DFT results

At the r2SCAN-L level, Ba2Pd (No. 139) shows a heat of formation of -0.39 eV per atom.
At the DFT-PBEsol level, Al2CaSe4 (No. 97) shows a heat of formation of -1.17 eV per atom.
At the AM05 level, Cd6HfO8 (No. 225) shows a heat of formation of -1.54 eV per atom.
According to PBEsol+D3(BJ), Cl4Cs2RbTl (No. 139) (under uniaxial strain of +1% in the [001] direction) has a cell volume per atom of 36.0 Å^3/atom.
At the mBEEF level, SbSc2Se (No. 123) shows a DOS near EF (about ±0.2 eV) of 0.466 states/eV per atom and an average Fermi velocity of 5.435 10⁵ m/s.
At the HISS+SOC level, S3Sb6Se2Te4 (No. 8) (4.5 GPa) shows a calculated band gap of 0.00 eV.
According to DFT-r2SCAN, AlNbO4 (No. 14) (keeping the ScNbO4 lattice) has a mean distance to the closest neighbouring atom of 2.008 angstrom and an average of the 6 shortest interatomic distances from the Al site of 2.051 angstrom.
According to PET-OMAD-S+D3(BJ) (machine-learned potential), Ba3Sr3SSe3Te2 (Cm) has a compression modulus of 42 GPa.
At the DFT-HSE06 level, Ir5Mn2RuV4 (No. 139) (remark: doubtful: it relaxed to a cell whose proportions differ from the given one's by over 8%) shows a heat of formation of -0.51 eV per atom.
According to HSE12, MgSeTe2Zn2 (No. 119) has a highest Gamma-point phonon wavenumber of the calculated cell of 302.0 cm-1.
According to DFT-PBEsol, YNi3Zn2 (P6/mmm) (remark: without LO-TO splitting) has a highest Γ-point phonon frequency of 312 cm-1.
When BaSi2 (orthorhombic, Pnma) is measured, the highest zone-centre phonon is 486 cm⁻¹ (film, Raman microscopy). According to DFT-HSE06, BaSi2 (P6/mmm) (+1% uniaxial strain along [11-20]) (remark: without LO-TO splitting) has a highest Γ-point phonon frequency of 448 cm-1.